Calculated properties

ordered LiSn0.5Ge0.5Se1.5S0.5 (Cm, No. 8), -0.8% isotropic strain within the (100) plane by GGA-PBEsol → average volume per atom 22.7 Å³/atom
Zr2Sn3S7Se3 (P3m1, No. 156) by r²SCAN+D3(BJ) → average volume per atom 23.7 Å³/atom
MoW3O12 (Pm) by PET-MAD-S 1.6 (machine-learned potential) → average volume per atom 14.0 Å³/atom
IrPtNiSi3 (R3m, No. 160) by SG4 → average volume per atom 14.6 Å³/atom
GaScGe2O7 (C2, No. 5) by SevenNet-l3i5 (machine-learned potential) → average volume per atom 12.2 Å³/atom
MoSi2-type Au2Al (I4/mmm, No. 139) by HSE12 → average volume per atom 16.4 Å³/atom
Zn4Cu (I4/mmm, No. 139) by r²SCAN+SOC → average volume per atom 13.4 Å³/atom
LaNiCuGa (R3m, No. 160) by HSE12s+SOC → average volume per atom 19.2 Å³/atom
Hg2CdSeTe2 (Cm, No. 8) by r²SCAN+rVV10 → average volume per atom 32.7 Å³/atom
BaIn4Bi2 (C2/m, No. 12) by HSE → average volume per atom 32.0 Å³/atom
OsAsSe (P2_1/c, No. 14) by PET-MAD-S 1.6 (machine-learned potential) → average volume per atom 17.9 Å³/atom
Hf2TiPt9 (P-3m1, No. 164), -2.25% isotropic strain within the (0001) plane by HSE → average volume per atom 15.2 Å³/atom
In4N3Sb (Pm, No. 6) by r²SCAN → average volume per atom 19.4 Å³/atom
WNb3C4 (P-6m2, No. 187) by AM05 → average volume per atom 11.1 Å³/atom
Te2Se (R3m, No. 160) by r²SCAN+D3(BJ) → average volume per atom 30.8 Å³/atom
Zr3TaC2N2 (R-3m, No. 166), -1.5% isotropic strain within the (0001) plane by GGA-PBEsol → average volume per atom 11.6 Å³/atom
SiGe (Fmmm), -0.5% biaxial strain in the (001) plane by r²SCAN → average volume per atom 22.4 Å³/atom
BaPtInSn2 (Imm2, No. 44), +1.6% isotropic strain within the (001) plane by GGA-PBEsol → average volume per atom 26.8 Å³/atom
Al3BP3As (Pmm2) by optB88-vdW → average volume per atom 18.9 Å³/atom
Ge2Si (Imm2, No. 44) by GFN1-xTB (tight binding) → average volume per atom 23.5 Å³/atom
Mg3CdO4 (P-6m2) by SevenNet-0 (machine-learned potential) → average volume per atom 12.8 Å³/atom
Ba3Mg3SbAs2H3 (R3, No. 146) by WC → average volume per atom 22.6 Å³/atom
ordered Cd0.75Zn0.25Te (Amm2, No. 38), +1.5% [100] uniaxial strain by GGA-PBEsol → average volume per atom 32.7 Å³/atom
ScGaAlN3 (P3m1, No. 156), +0.75% isotropic strain within the (0001) plane by vdW-DF-C09 → average volume per atom 9.9 Å³/atom
ordered Zr0.5Ti0.5Te3 (Pm, No. 6) by rVV10 → average volume per atom 29.5 Å³/atom
Ag2ZnSiS2Se2 (C2, No. 5) by MACE-MPA-0 (machine-learned potential) → average volume per atom 23.2 Å³/atom
SrAuZnGa (R3m) by BEEF-vdW → average volume per atom 24.7 Å³/atom
Co3NiSi8 (Pm-3m), +3% biaxial strain in the (110) plane by r²SCAN+rVV10 → average volume per atom 12.9 Å³/atom
HfTh2O3I6 (Cm) by rVV10 → average volume per atom 27.8 Å³/atom
sodium hexafluoroantimonate(V) (R-3, No. 148) by r²SCAN (remark: doubtful) → average volume per atom 14.6 Å³/atom [experiment: NaSbF6 (Fm-3m): volume = 17.13 Å³/atom (diffraction)]
Ca3MgSe4 (P-43m, No. 215) by r²SCAN → average volume per atom 32.9 Å³/atom
SrMgSe2 (R-3m), +1.5% biaxial strain in the (0001) plane by r²SCAN → average volume per atom 25.9 Å³/atom